Simulation summary

Calculations on a 2D form of monoclinic CdMgCl4 (space group C2/m, no. 12) (2 layers) with DFT-HSE06 yield a computed smallest direct gap of 5.569 eV.
Calculations on beta-AlLi5O4(0 1 0) surface (12.8 Å film) with DFT-PBEsol yield a computed smallest direct gap of 3.346 eV.
With DFT-HSE06, we obtain for β-HgS(1 1 0) surface (10.4 Å film) a computed smallest direct gap of 1.338 eV. When HgS (F-43m) is measured, the optical gap is 0.54 eV (film, absorption edge from transmission and reflection).
With DFT (LDA), we obtain for AlSb(1 1 0) surface (17.6 Å film) a computed smallest direct gap of 1.274 eV. Experiment gives bulk AlSb (zincblende, F-43m) a smallest direct gap of 2.3 eV (295 K, critical point E0, electroreflectance).